Simulation summary

Ta2Fe2MoNi (C2/m) | HSE06 hybrid DFT (remark: doubtful) | energy of formation: 0.05 eV per atom
Y2Cu3Si (R-3m) | r2SCAN meta-GGA | energy of formation: -0.35 eV per atom
cubic antiperovskite Sr3GeO (Pm-3m) | DFT (PBEsol) | energy of formation: -1.47 eV per atom
NbNi2Ag (P4/mmm) | r2SCAN+rVV10 | energy of formation: 0.06 eV per atom
AgInSnO4 (I-4) | r2SCAN+D3(BJ) (remark: doubtful: it relaxed to a cell whose proportions differ from the given one's by over 8%) | energy of formation: -1.18 eV per atom
Cu2Al2SeS3 (C2) | optB88-vdW | energy of formation: -0.95 eV per atom
TaRhPtCu (F-43m) | PET-OMat-S (machine-learned potential) | energy of formation: -0.41 eV per atom
Hf2N2O (I4/mmm) | DFT-LDA (remark: doubtful: it includes the strain energy of another functional's geometry) | energy of formation: -2.46 eV per atom
ZrTi3Te8 (R-3m) | OFR2 (remark: doubtful: it includes the strain energy of another functional's geometry) | energy of formation: -0.81 eV per atom
Be2CuAlTe4 (I-42m) | SCAN (remark: doubtful: it includes the strain energy of another functional's geometry) | energy of formation: -0.40 eV per atom
triclinic BiNbO4 | DFT (PBEsol) | energy of formation: -2.18 eV per atom
TiHfSb (I4mm) | r2SCAN meta-GGA | energy of formation: -0.45 eV per atom
YCu4Al2 (I4/mmm) | WC (remark: doubtful: it includes the strain energy of another functional's geometry) | energy of formation: -0.34 eV per atom
TlCuS (P4/nmm) | rVV10 | energy of formation: -0.30 eV per atom [lab value: formation enthalpy -88.31 kJ/mol (298 K, EMF of cells with a Cu+ solid electrolyte)]
ZrPtSe3Te (P3m1) | vdW-DF | energy of formation: -0.87 eV per atom
K2UO4 (I4/mmm) | BLYP (remark: doubtful: it includes the strain energy of another functional's geometry) | energy of formation: -2.85 eV per atom [lab value: formation enthalpy -1921.3 kJ/mol (298 K)]